Simulation summary

| compound | space group | system | method | remark | result | experiment |
|---|---|---|---|---|---|---|
| rhombohedral CaHgO2 | #166 | (11-20) surface, 7.1 Å film | LDA | - | CBM depth below vacuum 2.54 eV | - |
| tetragonal ordered HgSe0.2Te0.8 | #82 | (100) surface, 15.3 Å film | PET-OMAD-S (machine-learned potential) | - | surface energy γ 0.25 J/m^2 | - |
| Hf5In3 | Cmmm | neutral Hf vacancy (site 1 of 3), 32-atom cell, In-rich | PBEsol | - | defect formation energy 1.59 eV | - |
| hexagonal MnNiSn | #194 | - | PET-OMat-S (machine-learned potential) | without LO-TO splitting | highest-frequency Γ mode without LO–TO splitting 233 cm-1 | - |
| rhombohedral Sc2Au4ZnGa | #166 | (11-20) surface, 6.9 Å film | r²SCAN | - | nearest-neighbor distance averaged over all atoms 2.729 Å; distance between the top and bottom atomic planes of the slab 4.935 Å; shortest interatomic distance d_min 2.675 Å | - |
| tetragonal MgPt2Al | #123 | - | PBEsol | - | single-crystal elastic constant C13 129.4 GPa; single-crystal elastic constant C33 218.4 GPa; single-crystal elastic constant C44 81.41 GPa; VRH Poisson's ratio 0.312; longitudinal sound velocity vl (polycrystalline) 4.496 km/s; speed of sound (shear waves, polycrystal) 2.351 km/s | - |
| ScCrS3 | R-3 | neutral Sc-on-Cr antisite, 30-atom cell | PBEsol+DMFT | - | largest lasting magnetic moment of any d shell in the paramagnetic regime 3.085 Bohr magnetons; largest instantaneous d-shell magnetic moment 3.299 Bohr magnetons | - |
| orthorhombic Zr2Co2Al | #71 | (100) surface, 4.0 Å film | r²SCAN | doubtful | average DOS within approximately ±0.2 eV of the Fermi level 0.622 states/eV per atom | - |
| monoclinic ordered In0.25Ga0.375Al0.375P | #6 | neutral Ga(In) center (site 1 of 2), 32-atom cell, from the pure elements | r2SCAN+rVV10 | - | defect formation energy -0.34 eV | - |
| Zr5Ti3Cd4Au4 | Pm | - | r²SCAN | - | average DOS within approximately ±0.4 eV of the Fermi level 0.653 states/eV per atom; energy of mixing ΔE_mix (reference states: Ti2CdAu and Zr2CdAu, both in space group P21/m) 9.348 meV/atom | - |
| Ba2GaSnAs | P21/m | (100) surface, 22.6 Å film | HSE06 | - | CBM depth below vacuum 2.77 eV | - |
| tetragonal BaRhAl6 | #123 | Tl(Al) center (next to 5 Al), 1 in 24 | r²SCAN | - | average DOS within approximately ±0.4 eV of the Fermi level 0.358 states/eV per atom | - |
| monoclinic ordered AlP0.4As0.4Sb0.2 | #8 | (010) surface, 8.0 Å film | PET-OMAD-S (machine-learned potential) | - | surface energy γ 0.78 J/m^2 | - |
| tetragonal Nb3Mo2 | #139 | Mn(Mo) center, 1 in 10 | r²SCAN | - | average DOS within approximately ±0.4 eV of the Fermi level 0.749 states/eV per atom | - |
| tetragonal Sc3Ru2Ir | #123 | (110) surface, 6.7 Å film | PBEsol | - | average DOS within approximately ±0.2 eV of the Fermi level 0.963 states/eV per atom | - |
| HfZrNb2Sn2 | I4mm | - | BLYP | - | average DOS within approximately ±0.2 eV of the Fermi level 0.577 states/eV per atom | - |
| rhombohedral MgTiN2 | #166 | (11-20) surface, 4.5 Å film | LDA | - | vacuum work function 4.25 eV | - |
| cubic Pt3Al | - | (311) surface, 7.0 Å film | HISS | - | vacuum work function 5.23 eV | - |
| trigonal Rb2LiRhH6 | #164 | - | PET-OMat-S (machine-learned potential) | - | single-crystal elastic constant C44 3.89 GPa; VRH Poisson's ratio 0.235 | - |
| cubic TiVFeCo | #216 | - | LDA | - | average DOS within approximately ±0.2 eV of the Fermi level 0.988 states/eV per atom; average band velocity magnitude at EF 2.283 10⁵ m/s; spin polarization near the Fermi level 59.75 %; maximum atom-resolved spin moment 1.066 Bohr magnetons | - |
| monoclinic YRh2NiB | #10 | Ga(B) center, 1 in 6 | PBEsol | - | average DOS within approximately ±0.4 eV of the Fermi level 0.179 states/eV per atom | - |
| InAl3BAs5 | R3m | (11-20) surface, 5.9 Å film | HSE06 | doubtful: it includes the strain energy of another functional's geometry | surface energy γ 0.54 J/m^2 | - |
| tetragonal NiAu2In | #123 | neutral In(Ni) center, 32-atom cell | PBEsol | - | average DOS within approximately ±0.4 eV of the Fermi level 0.481 states/eV per atom | - |
| orthorhombic V6CrRu5 | #71 | - | HSE06 | - | theoretical electronic band gap 0.00 eV | - |
| Pt2GeSi2 | P21/m | - | PBEsol | - | formation energy from the elements -0.48 eV atom⁻¹ | - |
| rhombohedral Hf2BTe | #166 | neutral V(B) center, 28-atom cell | MS-PBEl | - | average DOS within approximately ±0.4 eV of the Fermi level 0.414 states/eV per atom | - |
| tetragonal RhPtNi2 | #119 | - | PBEsol | - | lowest zone-center optical phonon frequency (negative if imaginary) 164.3 cm-1 | - |
| tetragonal NaBiTi2O6 | #99 | neutral V(Na) center, 40-atom cell | DD-RSH-CAM | - | theoretical HOMO-LUMO energy gap ΔEHL 0.000 eV | - |
| monoclinic Na2YScSe4 | #10 | neutral V(Y) center, 32-atom cell | HSE06 | - | theoretical maximum bandgap in the neighbourhood of the Fermi energy 1.920 eV; theoretical HOMO-LUMO energy gap ΔEHL 0.000 eV; total magnetic moment per cell 2.999 Bohr magnetons; maximum atom-resolved spin moment 0.378 Bohr magnetons | - |
| cubic Nb2VW | #225 | (110) surface, 4.5 Å film | HSE12s+SOC | - | vacuum work function 4.44 eV | - |
| trigonal WCoGe | #157 | As(Ge) center (9-fold site), 1 in 9 | optB88-vdW | - | average DOS within approximately ±0.4 eV of the Fermi level 1.040 states/eV per atom; spin polarization near the Fermi level -11.08 %; total magnetic moment per cell 6.061 Bohr magnetons; maximum atom-resolved spin moment 0.545 Bohr magnetons | - |
| chalcopyrite MgSiP2 | I-42d | Mo substituting for Mg, 25% Mo | HISS | doubtful | theoretical maximum bandgap in the neighbourhood of the Fermi energy 0.949 eV | undoped MgSiP2 (chalcopyrite, I-42d): band gap = 2.34 eV (UV-vis-NIR transmittance) |